Simulation summary

rev-vdW-DF2 run on trigonal ordered W0.5Mo0.5S1.5Te0.5 (P3m1) finished: E_form = -0.8 eV per atom
GGA-PBEsol run on rock-salt BaSe, +1.5% biaxial strain in the (001) plane, other dimensions held finished: frequency of the lowest Γ-point optical mode (negative values denote imaginary frequencies) = 95.31 cm⁻¹, average high-frequency dielectric constant = 5.480 [measured: unstrained BaSe (rock-salt, Fm-3m): electronic permittivity 4.97]
GGA-PBE run on breithauptite (NiSb) (remark: doubtful: it includes the strain energy of another functional's geometry) finished: E_form = -0.3 eV per atom [measured: formation enthalpy -70.6 kJ/mol, or -0.366 eV per atom (give or take 0.019, at 298 K, by direct synthesis calorimetry)]
GGA-PBEsol run on GeTe, sheet finished: IP = 4.1 eV